Calculated properties

With r2SCAN, we obtain for hafnium antimonide (Hf<sub>2</sub>Sb) (I4/mmm) a cell volume per atom of 21.7 A^3/atom. Calculations on the (100) surface plane of GeSi<sub>3</sub> (Pmmn) (9.7 Å thick hydrogen-passivated film) with HSE06 yield a valence band maximum below the vacuum level of 4.97 eV. Calculations on the (110) surface of CoCrO4 (Cmcm) (13.4 Å film) with HSE12s yield a largest atomic spin magnetic moment of 2.742 Bohr magnetons. With HSE06, we obtain for the (001) surface plane of Sc<sub>2</sub>Pd<sub>2</sub>Ga intermetallic (Immm) (film thickness 11.5 Å) a workfunction of 2.75 eV. Calculations on ScAsO<sub>4</sub> (scandium orthoarsenate) (Cmcm) with r2SCAN yield a CBM effective mass of 0.79 m_e. Calculations on a gallium-on-aluminum substitution (Ga<sub>Al</sub>) in scandium aluminum oxide (Sc<sub>3</sub>AlO) (Pm-3m) (1 out of 8) with PBEsol yield a density of states within about 0.4 eV of the Fermi energy of 0.638 states/eV per atom. With rVV10, we obtain for a two-dimensional structure of gray arsenic (1 monolayer) a cleaving energy of 0.46 J/m². With MS-PBEl, we obtain for a two-dimensional structure of WReS<sub>3</sub>Se (Cm) (1 monolayer) a density of states within about 0.2 eV of the Fermi energy of 0.510 states/eV per atom. Calculations on a zinc-on-gallium substitution (Zn<sub>Ga</sub>) in Sc<sub>2</sub>ZrGa<sub>2</sub> intermetallic (P4/mbm) (1 out of 12) with PBEsol yield a substitution energy E<sub>sub</sub> of 0.75 eV. Calculations on Zr5CoPb3 (P63/mcm) with BEEF-vdW yield a density of states within about 0.4 eV of the Fermi energy of 0.893 states/eV per atom. With r2SCAN, we obtain for Au<sub>2</sub>Cu<sub>3</sub> intermetallic (I4/mmm) a cell volume per atom of 13.9 A^3/atom. Calculations on a nitrogen-on-oxygen substitution (N<sub>O</sub>) (next to 2 Ti and 1 W) in tungsten titanium oxide (WTiO<sub>4</sub>) (I-4m2) (25% N-doped) with TM yield a density of states within about 0.4 eV of the Fermi energy of 0.368 states/eV per atom. Calculations on neutral magnesium on the thorium site (Mg<sub>Th</sub>) in C15 Mg<sub>2</sub>Th (24-atom host supercell, Mg-rich regime) with r²SCAN+SOC (remark: doubtful: it includes the strain energy of another functional's geometry) yield a ΔE<sub>f</sub> of 0.25 eV. Calculations on Y<sub>6</sub>P<sub>3</sub>TeSe<sub>2</sub> (P-1) with r²SCAN+SOC yield a density of states within about 0.4 eV of the Fermi energy of 0.321 states/eV per atom. Calculations on a tellurium-on-bromine substitution (Te<sub>Br</sub>) in Rb<sub>2</sub>CuAuCl<sub>2</sub>Br<sub>4</sub> (I4/mmm) (1 out of 12) with r2SCAN yield a lattice parameter a of 7.579 Å, a unit-cell edge length c of 10.69 Å, an average nearest-neighbor distance at the 2-coordinate dopant site of 2.669 Å and a lattice volume change on a per-atom basis of 2.039 %. With HSE06, we obtain for the (010) surface plane of Sr<sub>2</sub>IrAuIn<sub>4</sub> intermetallic (Amm2) (film thickness 11.2 Å) a workfunction of 3.50 eV. Calculations on the (100) surface of BaPd2P4 (I4/mmm) (13.6 Å film) with r²SCAN+rVV10 yield a density of states within about 0.2 eV of the Fermi energy of 0.183 states/eV per atom. With r²SCAN+SOC, we obtain for a zirconium-on-copper substitution (Zr<sub>Cu</sub>) in L12 PtCu<sub>3</sub> (1 out of 24) (remark: doubtful: it includes the strain energy of another functional's geometry) a substitution energy E<sub>sub</sub> of -1.60 eV. Calculations on a slab cut parallel to the (110) plane of V<sub>2</sub>Ga intermetallic (thickness ≈ 11 Å, Ge substituted for the outermost Ga) with PBEsol yield a workfunction of 4.56 eV. Calculations on scandium indium aluminum nitride (ScInAl<sub>6</sub>N<sub>8</sub>) (P3m1) with r²SCAN0 yield a calculated largest E<sub>g</sub> near the Fermi energy of 3.594 eV and a calculated occupied-unoccupied gap of 3.594 eV. With HSE06, we obtain for the (100) surface plane of BaAlSiF (P4/nmm) (film thickness 12.6 Å) a calculated energy band gap of 0.26 eV. With HSE06, we obtain for the neutral lanthanum vacancy (V<sub>La</sub>) in lanthanum platinum germanide (LaPtGe<sub>2</sub>) (P2<sub>1</sub>/m) (32 atoms per supercell) a density of states within about 0.4 eV of the Fermi energy of 0.343 states/eV per atom. Calculations on alpha-sodium monouranate with MACE-MPA-0 (machine-learned potential) yield a cell volume per atom of 14.6 A^3/atom. When Na2UO4 (Pccn) is measured, the volume is 14.49 Å³/atom (diffraction). With r2SCAN, we obtain for a copper-on-zinc substitution (Cu<sub>Zn</sub>) in a sheet of ZnIn<sub>2</sub>Se<sub>4</sub> (zinc indium selenide) (1 out of 4) (remark: doubtful) a workfunction of 6.51 eV. With r²SCAN+SOC, we obtain for barium yttrium zinc germanide (BaYZn<sub>2</sub>Ge<sub>2</sub>) (P6<sub>3</sub>/mmc) a density of states within about 0.4 eV of the Fermi energy of 0.478 states/eV per atom. With TM, we obtain for the (100) surface of Cd4HgS4Se (Imm2) (8.3 Å film) (remark: doubtful: it includes the strain energy of another functional's geometry) an E<sub>surf</sub> of 0.39 J/m². Calculations on the neutral palladium vacancy (V<sub>Pd</sub>) in WPd<sub>12</sub> intermetallic (Im-3) (26 atoms per supercell) with PBEsol yield a density of states within about 0.4 eV of the Fermi energy of 1.115 states/eV per atom. Calculations on the (110) surface plane of MgAg<sub>8</sub>Sn<sub>2</sub> intermetallic (C2/m) (film thickness 11.8 Å) with r²SCAN+rVV10 (remark: doubtful: it includes the strain energy of another functional's geometry) yield an E<sub>surf</sub> of 1.20 J/m². Calculations on francium tin iodide (Fr<sub>2</sub>SnI<sub>4</sub>) (I4/mmm) with PET-MAD-S 1.6+D3(BJ) (machine-learned potential) yield a cell volume per atom of 51.7 A^3/atom. Calculations on Mg<sub>4</sub>ZrAg<sub>5</sub> intermetallic (P4/mmm) with PBEsol yield a density of states within about 0.2 eV of the Fermi energy of 0.458 states/eV per atom. Calculations on the (11-20) surface of Cr2SbTe6 (P-31m) (3.5 Å film) with HSE06 (remark: not the ground state; doubtful: it includes the strain energy of another functional's geometry) yield an E<sub>surf</sub> of 0.26 J/m². With r2SCAN, we obtain for the (110) surface plane of CaMgLa<sub>2</sub> intermetallic (P4/mmm) (film thickness 11.3 Å) a density of states within about 0.2 eV of the Fermi energy of 1.126 states/eV per atom.